| Crystal | Space group | System | measured | Theory | Remark | Result |
|---|---|---|---|---|---|---|
| GaBaGeH | P3m1 | - | - | DFT-PBE | doubtful | mean distance to the closest neighbouring atom 2.170 Å; shortest Ga nearest-neighbour distance 1.750 Å; maximum distance from Ga to its first-shell neighbors 1.750 Å |
| Sn3GeSi2N8 | Pm | - | - | optB88-vdW | - | calculated minimum vertical band gap 1.117 eV |
| β-germanium nitride | P6_3/m | uniaxial strain ε = +1% along [0001] | - | DFT-PBE | - | electron effective mass m* 0.23 mₑ |
| TiNb2ZrSi4 | Pmm2 | external pressure of 2.5 GPa | - | PET-OMat-S (machine-learned potential) | doubtful: the cell's symmetry or starting geometry may have kept it from a lower structure | mean atomic volume 16 Å3/atom |
| B3 aluminum phosphide | - | ε = -4.5% along [110], all other strain components zero | unstrained AlP (zincblende, F-43m): zone-centre TO phonon 439.4 cm⁻¹ (single crystal) | PET-OMat-S (machine-learned potential) | without LO-TO splitting | highest Γ-point phonon frequency 453 1/cm |
| ZrHfSi2O8 | Amm2 | external pressure of 1.5 GPa | - | HSE06@PBE | - | calculated minimum vertical band gap 4.897 eV |
| InGaSb2 | Cm | Cm order with 39% unlike pairs | - | PET-OMat-S (machine-learned potential) | - | mean atomic volume 33 Å3/atom |
| M'-YTaO4 | P2/c | +3% biaxial strain in the (100) plane | unstrained YTaO4 (P2/c): volume 12.22 Å³/atom (diffraction) | DFT-PBEsol | - | mean atomic volume 13 Å3/atom |